Computed values

| Crystal | Space group | System | Method | Volume [Å³ per atom] | measured |
|---|---|---|---|---|---|
| LiAg7Rh8S16 | Cm | - | r2SCANh | 19.2 | - |
| Cs3Hg2MnCl9 | No. 166 | - | r2SCAN+rVV10 | 29.3 | - |
| Nb2C | No. 164 | - | DFT-r2SCAN | 14.1 | - |
| CaB2O4(I) | - | - | DFT-HSE06 | 11.2 | volume = 10.98 Å³/atom (diffraction) |
| Na3SrTa4O12 | Amm2 | - | DFT-r2SCAN | 12.2 | - |
| Pd4Au4In | No. 139 | - | DFT-r2SCAN | 16.5 | - |
| HfTa3N6 | No. 11 | - | DFT-r2SCAN | 10.9 | - |
| Ru63Ir | No. 42 | - | DFT-r2SCAN | 13.5 | - |
| ZnPd7Se16O40 | No. 2 | - | HSE06+D3 | 14.3 | - |
| La27CrIr17 | No. 1 | - | DFT-r2SCAN | 27.0 | - |
| BaMgO2 | No. 152 | - | DFT-r2SCAN | 17.0 | - |
| K4BaNb5O15 | C2/m | - | DFT-r2SCAN | 13.0 | - |
| CaAl2Sb2O7 | No. 155 | - | HSEsol | 14.8 | - |
| PrPaO4 | I41/amd | - | DFT-r2SCAN | 13.8 | - |
| TiRh2 | Pnma | - | DFT-r2SCAN | 14.2 | - |
| SrGeSe2 | No. 14 | - | r2SCAN+rVV10 | 27.4 | - |
| Sc6As5S | No. 12 | - | DFT-r2SCAN | 20.1 | - |
| ZrMo2O8 | No. 12 | - | vdW-DF-cx | 14.9 | ZrMo2O8 (C2/c): volume = 13.00 Å³/atom (diffraction) |
| Zr4Os7Ge6 | No. 229 | - | DFT-r2SCAN | 16.0 | - |
| Cu3InO6 | No. 65 | - | r2SCAN+rVV10 | 10.3 | - |
| Sm2Te5 | No. 63 | - | r2SCAN+rVV10 | 30.3 | - |
| Sc5HfC4 | No. 12 | - | DFT-r2SCAN | 15.5 | - |
| Ca7AgPt24O48 | Cmmm | - | DFT-r2SCAN | 11.8 | - |
| Tm2Rh3Al9H2 | No. 63 | spin-paired calculation | DFT-r2SCAN | 14.5 | - |
| HfNiAl | No. 189 | - | DFT-r2SCAN | 15.4 | - |
| Ge2As2O7 | No. 2 | - | DFT-HSE06 | 18.2 | - |
| Hg4BeSe5 | I-4 | - | HSE06+D3 | 25.2 | - |
| Pt3SnBi2 | No. 63 | - | r2SCAN+rVV10 | 21.8 | - |
| Ca2PtN2 | No. 12 | - | r2SCAN+rVV10 | 14.6 | - |
| CaCo2Si3 | No. 139 | - | DFT-r2SCAN | 15.0 | - |
| Ba2NpMoO6 | No. 87 | - | r2SCAN+U | 15.2 | - |
| Mg3Ir5B2 | No. 55 | - | DFT-r2SCAN | 13.3 | - |